Simulation summary

CdGeAs₂ (space group P-4m2) was studied in TASK, where its calculated band gap equals 0.00 eV. When CdGeAs2 (phase not stated) is measured, the band gap is 0.53 eV (crystalline state, from electrical measurements).
A15 PtV₃ ((001) in-plane biaxial strain of +1.6%) was studied in MS-PBEl, where its calculated band gap equals 0.00 eV. As measured, unstrained PtV3 (A15, Pm-3n) has a band gap of 0 eV (a metal, no gap).
ZnHg₂CdS₃Se (space group Pm) was studied in DFT (PBEsol) (remark: doubtful: the gap is so narrow that the bands may be crossed or inverted), where its calculated band gap equals 0.13 eV.
Within OFR2, Zn₅S₂Se₃ (space group Imm2) is found to have a calculated band gap of 1.66 eV. Experimentally, ZnS0.4Se0.6 (alloy, F-43m) has a band gap of 2.83 eV (film, optical transmittance).
Within hybrid DFT (HSE06), SnHgAg₂SeS₃ (space group Cm) is found to have a calculated band gap of 0.83 eV.
Be₂CdRbCsO₄ (space group Cm) was studied in mTASK, where its calculated band gap equals 4.36 eV.
Nb₂TaS₂Se₄ (space group P3m1) (same cell size and shape as TaPt₂S₂Se₄) was studied in DFT (r2SCAN), where its calculated band gap equals 0.00 eV.
Within hybrid DFT (HSE06), GaIn₃P₃As (space group Amm2) (ε_biax = +3% in the (001) plane, all other strains zero) is found to have a calculated band gap of 0.79 eV.
Al₃GaBAs₅ (space group R3m) (same cell size and shape as InAl₃BAs₅) was studied in evGW@r²SCAN, where its calculated band gap equals 1.09 eV.
Within hybrid DFT (HSE06), Mo₄ZrTa (space group F-43m) is found to have a calculated band gap of 0.00 eV.
TaScMg (space group I4mm) (same cell size and shape as MgScZr) was studied in DFT (PBEsol), where its calculated band gap equals 0.00 eV.
MgCd2O3 (space group P-3m1) (+1.5% biaxial strain in the (0001) plane) was studied in hybrid DFT (HSE06), where its calculated band gap equals 1.97 eV.
Within HSEsol, anti-rutile Ti₂N is found to have a calculated band gap of 0.00 eV.
Within mTASK, 1T-HfSe2 (space group P-3m1) (-0.5% uniaxial strain along [11-20]) is found to have a calculated band gap of 1.36 eV. Measurements on HfSe2 (P-3m1) find a band gap of 1.13 eV (n-type).
Within hybrid DFT (HSE06), NaCa2AsO (space group P4/mmm) (on the lattice of NaCa2SbO) is found to have a calculated band gap of 1.79 eV.
Cl (space group I4/m) was studied in r²SCAN+rVV10, where its calculated band gap equals 2.57 eV.